Compound  Symmetry  Case  measured  Method  Remark  Result
Ti-Sn compound Ti3Sn  Pm-3m  -  -  revPBE  doubtful: it includes the strain energy of another functional's geometry  heat of formation -0.23 eV per atom
SrHBr  P4/nmm  (100) surface, 8.4 Å film  -  HSE06@PBE  -  calculated Eg (direct) 4.840 eV
ordered Ge0.5Sn0.5O2  Cmmm  (010) slab, 13.1 Å film  -  HSE06@PBE  -  EA 6.28 eV
ScAl2B5N8  Cm  -  -  PBEsol  -  calculated Eg 2.23 eV
diamond cubic Si  Fd-3m  -  band gap = 1.1 eV (diamond structure, 0 K)  GW (G0W0@PBE)  -  calculated Eg 1.07 eV
Li9PN2  R-3m  -  -  WC  -  calculated Eg 0.97 eV
Heusler MnFe2Al  -  neutral Fe_Mn, 32-atom cell  -  PBE  -  mean outward relaxation of the nearest neighbours around the defect -0.004 Å; maximum host-atom displacement 0.004 Å
zinc-blende CdTe  F-43m  (110) slab, 11.7 Å film  CdTe (F-43m): electron affinity = 4.28 eV  SCAN  -  EA 3.98 eV
Mo3Se5Te  Cm  -  -  PET-OMAD-S+D3(BJ) (machine-learned potential)  -  heat of formation -0.62 eV per atom
MgAl2  I4/mmm  -  -  PBEsol  -  electronic density of states near the Fermi level (within about 0.4 eV) 0.414 states/eV per atom
CdHgSeTe  P3m1  (11-20) slab, 8.9 Å film  -  LDA  -  IP 5.62 eV
W4GeSi7  Amm2  Ni substituting for Si (site 1 of 5), 1 in 21  -  r2SCAN  -  lattice parameter along the a axis 9.098 Å; b lattice parameter 4.542 Å; length of lattice vector c 7.900 Å; mean dopant-site bond length (CN = 10) 2.599 Å; per-atom volume change ΔV/V0 -0.116 %
HgZn4Se3Te2  R3m  (11-20) slab, 4.2 Å film  -  PBEsol  -  specific surface energy 0.21 J/m^2
Cu2TlTe2  I4/mmm  Li substituting for Cu, 1 in 10  -  PBE  -  electronic density of states near the Fermi level (within about 0.4 eV) 0.393 states/eV per atom
yttrium scandium indium nitride YScInN3  Imm2  (010) slab, 7.1 Å film  -  PBE  -  mean nearest-neighbour distance 2.295 Å; height difference between the highest and lowest nuclei in the film 4.722 Å; minimum atomic pair distance r_min 2.228 Å
InAl3As4  P-43m  Ge substituting for Al, 1 in 12  -  PBEsol+D3(BJ)  -  calculated max. energy gap near EF 0.737 eV; calculated HOMO-LUMO gap 0.000 eV